First-principles data

WNiCsCl$_{6}$ (space group No. 156) was studied in r2SCAN+U+rVV10 (remark: the magnetic order is undecided), where its largest atomic moment equals 1.90 μB, its magnetisation equals 0.00 T and its lead of parallel spins over the best other order equals -6 meV per magnetic atom.
nickel(II) antimonate (NiSb$_{2}$O$_{6}$) (space group No. 136) was studied in r2SCAN, where its net moment equals 0.00 μB per atom.
Within r2SCAN, rubidium indium selenide (RbInSe$_{2}$) (space group No. 140) is found to have a calculated band gap of 2.27 eV.
Within PBE, InCsTe$_{2}$ (space group No. 140) is found to have a density of 4.98 g/cm³ and a cohesive energy of 2.70 eV/atom.
Within GW (G0W0 from r2SCAN), tetragonal perovskite strontium hafnium oxide is found to have a calculated band gap of 6.37 eV. As measured, SrHfO3 (cubic perovskite, Pm-3m) has a band gap of 6.1 eV.
BiSeBr (space group Pnma) was studied in r2SCAN+rVV10, where its shear modulus equals 9 GPa and its Young's modulus equals 23 GPa.
VOF (space group P213) was studied in PBE, where its density equals 4.70 g/cm³, its energy above competing phases equals 104 meV/atom, its cohesive energy equals 5.66 eV/atom and its states at Fermi level equals 0.24 per eV per atom. In experiments on VOF (rutile, P42/mnm), the density is 4.41 g/cm³ (X-ray density, X-ray cell).
KCeSe4 (space group P4/nbm) was studied in r2SCAN, where its volume equals 28.6 Å³ per atom.
Within r2SCAN, MnCaC (space group No. 134) is found to have a density of 3.39 g/cm³, an energy above competing phases of 203 meV/atom, a cohesive energy of 4.26 eV/atom and a states at Fermi level of 0.37 per eV per atom.
barium hexafluoroplumbate(IV) (BaPbF$_{6}$) (space group No. 148) was studied in r2SCAN+rVV10, where its energy of formation equals -3.01 eV per atom.
FeP$_{2}$O$_{6}$ (space group No. 121) was studied in r2SCAN (remark: the magnetic order is undecided), where its largest atomic moment equals 3.36 μB, its magnetisation equals 0.29 T and its lead of parallel spins over the best other order equals 0.0 meV per magnetic atom.
Within r2SCAN, Co$_{3}$MnLu$_{2}$ (space group No. 166) is found to have an energy of formation of -0.21 eV per atom.
OsSrCsO$_{4}$ (space group No. 129) was studied in r2SCAN, where its energy of formation equals -1.91 eV per atom.
Within r2SCANh, barium zinc oxide (BaZnO$_{2}$) (space group No. 62) is found to have a calculated band gap of 3.56 eV.
Within PBE, Rh$_{2}$GdSiB (space group No. 107) is found to have a largest atomic moment of 6.94 μB, a magnetisation of 0.00 T, a size of the spin polarisation at Fermi level of 0.0 % and a lead of parallel spins over the best other order of -7 meV per magnetic atom.
Ta$_{2}$SeI$_{6}$ (space group No. 2) was studied in r2SCAN+rVV10, where its energy of formation equals -0.58 eV per atom.
Within r2SCAN, Y2Co2I (space group P63/mmc) is found to have a calculated band gap of 0.00 eV.
Ag2Se (space group Cmc21) was studied in r2SCAN+rVV10, where its energy of formation equals -0.10 eV per atom. Measurements on Ag2Se (P212121) find a formation enthalpy of -38 kJ/mol, or -0.131 eV/atom (298 K).
Within r2SCAN, ScLuGd$_{2}$S$_{6}$ (space group No. 14) (remark: the magnetic order is undecided) is found to have a largest atomic moment of 6.98 μB, a magnetisation of 0.00 T and a lead of parallel spins over the best other order of 0.0 meV per magnetic atom.
Within r2SCAN, PtF3 (space group R-3) is found to have a density of 7.83 g/cm³, an energy above competing phases of 26 meV/atom and a cohesive energy of 3.40 eV/atom.
NiV$_{2}$Sb$_{2}$ (space group No. 187) was studied in r2SCAN+rVV10, where its density equals 7.61 g/cm³, its cohesive energy equals 4.30 eV/atom and its states at Fermi level equals 0.654 per eV per atom.
Within HSE06, NbBiBa$_{2}$O$_{6}$ (space group No. 148) is found to have a calculated least direct gap of 3.18 eV. Measurements on NbBiBa2O6 (double perovskite, R-3) find a smallest direct gap of 3.24 eV (film, UV-vis transmission and reflection).
Within r2SCAN+rVV10, PbP2O6 (space group P-1) is found to have a volume of 14.6 Å³ per atom. Measurements on PbP2O6 (P21/c) find a volume of 13.91 Å³/atom (diffraction).
EuPtSi2 (space group Cmcm) was studied in r2SCAN, where its bulk modulus equals 109 GPa.
NaGa2H7 (space group R-3) was studied in r2SCAN, where its volume equals 16.0 Å³ per atom.
Within r2SCAN, NiCeAs$_{2}$ (space group No. 129) is found to have an energy of formation of -0.98 eV per atom.
SrLaCrO4 (space group I4mm) was studied in r2SCAN+U, where its largest atomic moment equals 2.33 μB, its magnetisation equals 0.00 T and its lead of parallel spins over the best other order equals -86.3 meV per magnetic atom. Experimentally, SrLaCrO4 (tetragonal K2NiF4-type layered perovskite, I4/mmm) has an ordered moment of 2.25 μB (single crystal, for Cr, 4 K, single-crystal neutron diffraction).
PdCl2 (space group C2/c) was studied in r2SCAN+rVV10, where its binding energy of chains equals 132 meV/Å.
PdAg$_{2}$O$_{2}$ (space group No. 71) was studied in HSE06, where its net moment equals 0.00 μB per atom.
TiRbBr$_{3}$ (space group No. 194) was studied in r2SCAN, where its calculated band gap equals 0.85 eV.
Within r2SCAN, CuMnVO5 (space group C2/c) is found to have a calculated band gap of 0.00 eV.
TiAg$_{2}$TeO$_{6}$ (space group No. 146) was studied in PBE, where its calculated least direct gap equals 0.81 eV.